Calculated properties

Experimentally, Bi2 Br9 Cs3 (P-3m1) has a volume of 38.79 Å³/atom (diffraction). According to MS2, Bi2 Br9 Cs3 [P-3m1, trigonal] has a volume of 39.8 Å³/atom.
According to RPBE, zinc blende AlP has a volume of 21.3 Å³/atom.
Experiment gives OsSb2 (Pnnm) a volume of 21.26 Å³/atom (diffraction). At the r²SCAN level, marcasite-type OsSb2 shows a volume of 21.7 Å³/atom.
Experiment gives H1 Li1 O1 (P4/nmm) a volume of 9.08 Å³/atom (diffraction). At the GGA-PBEsol level, H1 Li1 O1 [P4/nmm, tetragonal] shows a volume of 8.9 Å³/atom.
As measured, TiAg (P4/mmm) has a volume of 17.17 Å³/atom (diffraction). According to GGA-PBEsol, B11 TiAg [P4/nmm, tetragonal] has a volume of 16.6 Å³/atom.
Experiment gives TlInSe2 (I4/mcm) a volume of 27.77 Å³/atom (diffraction). At the GGA-PBE level, TlSe-type TlInSe2 shows a volume of 29.8 Å³/atom.
According to vdW-DF3-opt2, B6P [R-3m] has a volume of 8.7 Å³/atom.
When GeI2 (P-6m2) is measured, the volume is 32.94 Å³/atom (diffraction). At the revPBE+D3 level, CdI2-type GeI2 shows a volume of 34.4 Å³/atom.
Experimentally, Ag1 K2 S4 V1 (Fddd) has a volume of 26.18 Å³/atom (diffraction). At the BEEF-vdW level, Ag1 K2 S4 V1 [Fddd, orthorhombic] shows a volume of 27.9 Å³/atom.
Experimentally, MgB2 (P6/mmm) has a volume of 9.68 Å³/atom (diffraction). At the r2SCAN+D4 level, AlB2-type MgB2 shows a volume of 9.4 Å³/atom.
In the lab, Ag8SnSe6 (Pmn21) shows a volume of 22.80 Å³/atom (diffraction). At the BLYP level, orthorhombic Ag8SnSe6 (remark: it relaxed far from the starting structure) shows a volume of 27.0 Å³/atom.
According to HSE06+D3, Ag2 O4 W1 [Pnn2, orthorhombic] has a volume of 13.5 Å³/atom.
Experiment gives TiH2 (Fm-3m) a volume of 7.25 Å³/atom (diffraction). At the DFT-LDA level, δ-TiH2 shows a volume of 6.8 Å³/atom.
Experiment gives Fe4N (P-43m) a volume of 10.89 Å³/atom (diffraction). At the BLYP level, gamma′-Fe4N [Pm-3m] shows a volume of 11.4 Å³/atom.
When PbBi2S4 (Pnma) is measured, the volume is 25.03 Å³/atom (diffraction). According to rVV10, galenobismutite (PbBi2S4) has a volume of 26.1 Å³/atom.
At the r2SCAN+rVV10 level, Ba1 O6 Sr1 Ti2 [Fm-3m, cubic] shows a volume of 12.2 Å³/atom.
In the lab, Cs2MgGe3Se8 (P212121) shows a volume of 30.95 Å³/atom (293 K, diffraction). At the LAK level, Cs2MgGe3Se8 [P212121] shows a volume of 33.1 Å³/atom.
In the lab, Fe5 O12 Y3 (Ia-3d) shows a volume of 11.79 Å³/atom (diffraction). According to r2SCAN+U, Fe5 O12 Y3 [Ia-3d, cubic] has a volume of 11.9 Å³/atom.
In experiments on Ge1 O4 Zr1 (I41/a), the volume is 10.41 Å³/atom (diffraction). At the r2SCAN0 level, Ge1 O4 Zr1 [I4_1/a, tetragonal] shows a volume of 10.3 Å³/atom.
Experimentally, Pd3Sn (Pm-3m) has a volume of 15.71 Å³/atom (diffraction). According to BLYP, L12 Pd3Sn has a volume of 17.6 Å³/atom.
Experiment gives MgAl2O4 (Fd-3m) a volume of 9.45 Å³/atom (diffraction). According to AM05, MgAl2O4 spinel [Fd-3m, cubic] has a volume of 9.5 Å³/atom.
Measurements on SrGeO3 (C2/c) find a volume of 15.91 Å³/atom (293 K, diffraction). At the GGA-PBE level, SrGeO3 [Pm-3m] shows a volume of 11.4 Å³/atom.
At the revPBE level, vacancy-ordered double perovskite Cs2SnBr6 shows a volume of 45.4 Å³/atom.
As measured, In1 P2 Se6 Tl1 (P-1) has a volume of 26.06 Å³/atom (175 K, diffraction). According to revPBE+D3, In1 P2 Se6 Tl1 [P-1, triclinic] (remark: D3 may have made this false) has a volume of 26.8 Å³/atom.